{"formula": "Al3 In1 P4", "sg": "Pm, #6", "case": "at 1.5 GPa", "xc": "GW (G₀W₀@PBEsol)", "calculated bandgap energy [eV]": 2.2}
{"formula": "Fe1 Mn1 Ni1 O4", "sg": "Imma, #74", "case": "at 7.5 GPa", "xc": "PBEsol", "calculated bandgap energy [eV]": 0.0}
{"formula": "beta-SnS", "sg": "Cmcm, #63", "measured": "SnS (phase not stated): band gap = 1.11 eV (single crystal, 77 K, indirect, infrared transmission)", "xc": "rev-vdW-DF2", "calculated bandgap energy [eV]": 0.3}
{"formula": "Ga1 In3 P4", "sg": "Cm, #8", "measured": "In0.75Ga0.25P (P63mc): band gap = 1.6 eV (nanostructure, 10 K, photoluminescence assigned to band-to-band emission)", "xc": "HSEsol", "calculated bandgap energy [eV]": 1.2}
{"formula": "InGa3Se3S", "sg": "P3m1", "xc": "PBE0", "calculated bandgap energy [eV]": 2.3}
{"formula": "Al1 Ga1 N2", "sg": "P3m1, #156", "case": "under biaxial strain of +3% in the (0001) plane, other dimensions fixed", "xc": "PBE+D3(BJ)", "calculated bandgap energy [eV]": 2.5}
{"formula": "Al1 B1 N3 Sc1", "sg": "P3m1, #156", "case": "lattice parameters set to GaAlBN3 values", "xc": "HSE06", "calculated bandgap energy [eV]": 3.4}
{"formula": "VPtSe2Te2", "sg": "P2/m", "case": "on the lattice of WPtSe2Te2", "xc": "rev-vdW-DF2", "calculated bandgap energy [eV]": 0.0}
{"formula": "C1 Mg1 N2", "sg": "R-3m, #166", "xc": "HSE06@PBE", "calculated bandgap energy [eV]": 5.1}
{"formula": "Al2 Ga2 In1 Sb5", "sg": "Imm2, #44", "case": "+1% biaxial strain parallel to (100)", "xc": "SCAN", "calculated bandgap energy [eV]": 0.3}
{"formula": "In1 N4 Sc2 Y1", "sg": "Cmmm, #65", "xc": "PBEsol", "calculated bandgap energy [eV]": 0.7}
{"formula": "Al1 As4 B3", "sg": "P-43m, #215", "case": "lattice parameters set to AlB3P4 values", "xc": "TPSS", "calculated bandgap energy [eV]": 0.7}